Computed values

Rh2Pd3Pt3 (space group C222, orthorhombic) by DFT-r2SCAN → volume 15 Å³ per atom
TiCoP (space group F-43m) by SCAN → volume 13 Å³ per atom
Ti4S2Te3Se3 (space group Pm, monoclinic) by rVV10 → volume 24 Å³ per atom
In4Al2N3Sb3 (space group P3m1, trigonal) by DFT-r2SCAN → volume 21 Å³ per atom
rock-salt sodium fluoride by PBEsol+D3(BJ) → volume 12 Å³ per atom [experiment: volume = 12.44 Å³/atom (303 K, diffraction)]
MoAu2 (space group Immm, orthorhombic) by DFT-PBEsol → volume 16 Å³ per atom
TiPt7 (space group I4/mmm, tetragonal), biaxial ε∥ = +0.5%, (001) plane by DFT-PBEsol → volume 15 Å³ per atom
Ga4C3 (space group R-3m, rhombohedral) by SOGGA → volume 12 Å³ per atom